At the DFT (PBE) level, LiAgH2 (R-3m) shows a calculated E_g (direct) of 0.840 eV.
At the SevenNet-0 (machine-learned potential) level, In3Au2AlSb6 (C222, no. 21) shows a minimum optical phonon frequency ω_min at the Γ point (imaginary modes negative) of 29.07 cm^-1.
At the PBE+D3(BJ) level, ordered ZrS1.5Se0.5 (P3m1, no. 156) (cell parameters taken from Mo2S3Se) shows an electronic density of states near the Fermi level (within about 0.2 eV) of 0.539 states/eV per atom.
At the MACE-MPA-0 (machine-learned potential) level, HgCdC2O6 (R-3, no. 148) shows a minimum optical phonon frequency ω_min at the Γ point (imaginary modes negative) of 67.18 cm^-1.
According to DFT (PBEsol), La2ScAlO6 (R-3, no. 148) ((0001) plane strained biaxially by +1.6%) has a static ε_r of 33.3.
According to DFT (PBE), TaWN2 (P3m1) (+4.5% biaxial strain in the (0001) plane) has a relative change in the (0001) interplanar spacing of -4.236 %.
At the DFT (PBE) level, C54 TiSi2 ((001) plane strained biaxially by +2.4%) shows a volume of 14.8 Å^3/atom. As measured, unstrained TiSi2 (Fddd) has a volume of 14.14 Å³/atom (diffraction).
At the DFT (PBEsol) level, tetragonal perovskite PbTiO3 ((001) plane strained biaxially by -1%) shows an average electronic part of the relative permittivity of 6.203, a direction-averaged n(0) of 2.491 and an optical birefringence (extraordinary minus ordinary) of -0.050. When unstrained PbTiO3 (P4mm) is measured, the electronic permittivity is 7 (300 K). When unstrained PbTiO3 (tetragonal, P4mm) is measured, the refractive index is 2.75 (at 589 nm).
At the DFT (PBE) level, ordered HgS0.5Te0.5 (P-4m2, no. 115) ((001) plane strained biaxially by +1%) shows a volume of 32.0 Å^3/atom.
According to DFT (PBE), cubic perovskite BaRuO3 (Pm-3m) has a c44 of 85.39 GPa, a VRH Poisson's ratio of 0.262, a polycrystalline P-wave velocity of 6.039 km s⁻¹, a transverse sound velocity v_t of the polycrystalline aggregate of 3.429 km s⁻¹ and a θ_D^el of 478.4 K.
According to PET-OMat-S (machine-learned potential), CoZnO2 (Cm) has a G_Hill of 39.35 GPa, a Hill Young's modulus E_H of 107.0 GPa, a VRH Poisson's ratio of 0.359, a polycrystalline P-wave velocity of 5.834 km s⁻¹, a transverse sound velocity v_t of the polycrystalline aggregate of 2.735 km s⁻¹ and a θ_D^el of 396.7 K.
At the DFT (PBE) level, MgInAlO4 (Imma, no. 74) (cell parameters taken from CdInAlO4) shows an average nearest-neighbor distance of 2.045 Å and a ⟨d_NN⟩ (Mg site, 4-fold coordination) of 2.118 Å.
At the SevenNet-0 (machine-learned potential) level, Cd4Hg4S7Se (Pm, no. 6) ((001) plane strained biaxially by +1%) shows a volume of 27.4 Å^3/atom.
According to r2SCAN meta-GGA, ordered PbS0.8Se0.2 (I4/mmm, no. 139) (under 4.5 GPa) has a calculated band gap E_g of 0.36 eV.
At the HSE06@PBE level, GaAl3O6 (R-3) (+2% biaxial strain in the (0001) plane, other dimensions held) shows a calculated E_g (direct) of 6.172 eV. As measured, GaAl3O6 (alloy, R-3c) has a band gap of 7.88 eV (film, XPS energy-loss onset).
According to DFT (PBEsol), La2CoTiO6 (P4/mmm) has an a of 3.873 Å, a lattice parameter c of 7.578 Å, a ρ of 7.022 g/cm3 and an average nearest-neighbor distance of 2.050 Å.